Compound; Symmetry; System; Method; Remark; Total magnetic moment per atom [μ_B/atom]; measured
HfZrCrN3; P3m1; on the lattice of HfZrTiN3; r2SCAN+rVV10; -; 0.40; -
tetragonal Mg₂Mn₂N; No. 123; +0.5% axial strain in the [100] direction; PBE; not the ground state; 0.90; -
maricite NaMnPO4; Pnma; -; r²SCAN; not the ground state; 0.71; -
AuCuFe2As2; P-4m2; -; PBE; -; 0.72; -
Bi2RuFeO6; R3; +3.6% uniaxial strain along [0001]; PBE; -; 0.51; -
orthorhombic FeCoPtNi; No. 47; (010)-plane biaxial strain: -0.8%; revTPSS; -; 1.41; unstrained FeCoPtNi (alloy, Fm-3m): saturation moment per atom = 1.452 μB (50 K, isothermal magnetization)
tetragonal MgCr₂O₄; No. 141; +3% biaxial (001) strain at constant perpendicular cell length; r²SCAN; -; 0.00; -
rhombohedral Fe₂RuNi; No. 166; at the lattice parameters of Fe₂CoNi; vdW-DF-cx; -; 0.85; -
Co3Pd; R-3m; -; LDA (VWN); -; 1.32; -
Mn; Im-3m; -; optB86b-vdW; "not the ground state; doubtful"; 0.66; -
tetragonal CrTi₃ZrN₅; No. 107; (001)-plane biaxial strain: -0.8%; PBEsol; -; 0.23; -
Cr3Nb5VO21; Cm; -; r²SCAN; -; 0.20; -
SbVSe4; -; sheet, +1.6% uniaxial strain in its plane, at right angles to a shortest lattice vector; PBE; -; 0.12; -
orthorhombic CsVO₃; No. 57; -; r²SCAN; -; 0.00; -
rhombohedral La₂TiGaO₆; No. 148; -; PBEsol; -; 0.10; -
orthorhombic BaSrMn₂O₅; No. 26; AFM stacking of FM (010) layers; PBE; -; 0.00; -
rhombohedral FeNi; No. 166; -; PBEsol; -; 1.54; Fe0.5Ni0.5 (alloy, Fm-3m): saturation moment per atom = 1.65 μB (magnetisation)
monoclinic TiVO₄; No. 8; +2% axial strain in the [010] direction; PBE; -; 0.17; -
tetragonal NaEuZn₂; No. 123; -; PBE; not the ground state; 1.78; -
orthorhombic MgMnF₄; No. 65; uniaxial strain ∥ [010]: +3%, transverse dimensions constant; RPBE; -; 0.83; -
Ba2VCrO5; Cc; -; r²SCAN; -; 0.00; -
LaMnZn2; P4/mmm; -1.5% biaxial strain in the (001) plane; r²SCAN; -; 0.90; -
half-Heusler VFeSb; -; at the lattice parameters of NbFeSb; PBE+U; doubtful; 0.02; -
orthorhombic TiTaO₄; No. 65; -; PBEsol; -; 0.10; -
orthorhombic Na₆CrO₅; No. 63; -; r²SCAN; -; 0.17; -
orthorhombic Ba₃CoVO₇; No. 41; -; PBE+U; -; 0.00; -
hexagonal HfCrAlC; No. 186; at the lattice parameters of TiCrAlC; PBE; -; 0.12; -
cubic Cr₂CoTl; No. 225; -; optB86b-vdW; -; 1.78; -
tetragonal TiWAl₂Co₂; No. 115; -; AM05; -; 0.00; -
rhombohedral ordered GdSe₀.₅Te₀.₅; No. 166; -; PBEsol; -; 0.00; -
cubic PbSrCrBiSe₆; No. 216; at the lattice parameters of BaSrCrBiSe₆; WC; -; 0.27; -
rhombohedral NaFeO₂; No. 166; uniaxial strain ∥ [0001]: +1.6%, transverse dimensions constant; LDA; -; 0.25; -